Calculations on metaboric acid (space group #146) with r2SCAN, static, by perturbation theory yield a powder-averaged static d of 1.10 pm/V and a largest static d for like polarisations of 1.54 pm/V. Calculations on ScAlMoO6 (space group #60) with r2SCAN+U yield a density of 4.66 g/cm³ and an energy above competing phases of 70 meV/atom. Calculations on Ni3ZnInS2 (space group #166) with DFT-r2SCAN yield a formation energy of -0.4 eV/atom. Calculations on Ba2PbSb2 (space group #71) with r2SCAN+rVV10, from the optical spectrum yield a plasma energy of the free electrons of 3.06 eV. Calculations on InGeSe (space group #166) with r2SCAN+rVV10 yield a formation energy of -0.4 eV/atom. Calculations on HfTiTcB2 (space group #26) with DFT-r2SCAN yield a density of 9.55 g/cm³, an energy above competing phases of 26 meV/atom, a cohesive energy of 6.80 eV/atom and a states at Fermi level of 0.23 per eV per atom. Calculations on CaCoRuAs2 (space group #119) with DFT-PBEsol yield a resistivity at 300 K of 48 μΩ cm. With r2SCAN with spin-orbit coupling, we obtain for Na3YBi2 (space group #31) a Rashba coefficient of the valence edge in r2SCAN of 0.14 eV Å and a valley splitting of the valence edge in r2SCAN of 0.000 meV. With DFT-HSE06, we obtain for CsNbO3 (space group C2/m) a calculated band gap of 4.9 eV. Experimentally, K2Se (Fm-3m) has a volume of 37.69 Å³/atom (diffraction). Calculations on antifluorite potassium selenide with r2SCAN+rVV10 yield a volume of 37 Å³/atom. With DFT-PBEsol, we obtain for BaPbSn4 (space group P6/mmm) a volume of 30 Å³/atom. Calculations on Sr2RuRh3 (space group #166) with DFT-PBEsol yield a volume of 19 Å³/atom. With linear response in PBEsol, we obtain for Ti3NbPb2C2 (space group P3m1) an electron-phonon coupling λ of 0.57. With r2SCAN, of the electrons alone, at long wavelengths, we obtain for RbBiCl2F2 (space group Cmcm) a birefringence of 0.338 and a refractive index of 1.800. When SrS (Fm-3m) is measured, the volume is 27.26 Å³/atom (diffraction). Calculations on rocksalt strontium sulfide with DFT-r2SCAN yield a volume of 28 Å³/atom. With DFT-r2SCAN, we obtain for cubic perovskite strontium germanate (remark: or more) an electrons' distance to the next band at their edge of 5.00 eV and an electrons' least distance to the next band, among the states near their edge of 5.00 eV. Calculations on TiTaO4 (space group #65) with r2SCAN+rVV10, from the optical spectrum yield a plasma energy of the free electrons of 3.06 eV. Calculations on InSnSeCl (space group Pmn21) with DFT-r2SCAN yield an electron mass in the lightest direction of 0.15 mₑ, an electron mass in the heaviest direction of 0.46 mₑ, a density-of-states mass of the electrons of 0.38 mₑ, an electrons' distance to the next band at their edge of 0.87 eV, an electrons' least distance to the next band, among the states near their edge of 0.65 eV and a hole mass in the lightest direction of 0.18 mₑ. Calculations on LaGeH (space group #63) with DFT-r2SCAN yield a density of 6.34 g/cm³, an energy above competing phases of -104 meV/atom, a cohesive energy of 4.28 eV/atom and a states at Fermi level of 0.16 per eV per atom. Calculations on LaHgMo2O8 (space group P-1) with DFT-r2SCAN yield a magnetic moment of 0.0 μB/atom. With DFT-r2SCAN, we obtain for Nb2Pt (space group #65) a magnetic moment of 0.0 μB/atom. With DD-r2SCANH with spin-orbit coupling, we obtain for K2GeCl6 (space group #87) a calculated band gap of 4.8 eV. With DFT-r2SCAN, we obtain for LuMgNi2B8 (space group #38) a bulk modulus of 202 GPa. Calculations on CoB2N2 (space group P3m1) with DFT-r2SCAN yield a formation energy of -0.9 eV/atom. With DFT-r2SCAN, we obtain for La2ZnO2Te2 (space group #115) a density of 6.30 g/cm³, an energy above competing phases of 26 meV/atom and a cohesive energy of 5.29 eV/atom. With r2SCAN+rVV10, we obtain for NaPb2Sn2 (space group #12) a formation energy of -0.1 eV/atom. Calculations on CdSnSeBr2 (space group Cmcm) (gap: HSE06, wavelength: 589, thickness: 500) with r2SCAN with independent particles and HSE06's gap yield a spread of the onset of absorption between polarisations of 0.24 eV, an absorption coefficient at 589 nm of 0.00 per μm, a limiting solar efficiency of a film 500 nm thick of 3.9 %, an electronic permittivity by independent particles of 5.72 and a Abbe number of 10.8. Calculations on sodium gallium hydride (space group #159) with r2SCAN+rVV10 yield a formation energy of -0.1 eV/atom. When HfSe2 (P-3m1) is measured, the band gap is 1.13 eV. Calculations on 1T-HfSe2 (space group P-3m1) with DFT-HSE06 yield a calculated band gap of 1.2 eV. With DFT-r2SCAN, we obtain for Pt3SeSBr2 (space group #44) a formation energy of -0.4 eV/atom. Calculations on cesium monoantimonide (space group #88) with r2SCAN+rVV10 yield a formation energy of -0.6 eV/atom. With DFT-r2SCAN, we obtain for antiperovskite Fe3AgN a density of 8.23 g/cm³, a cohesive energy of 4.29 eV/atom and a states at Fermi level of 0.505 per eV per atom.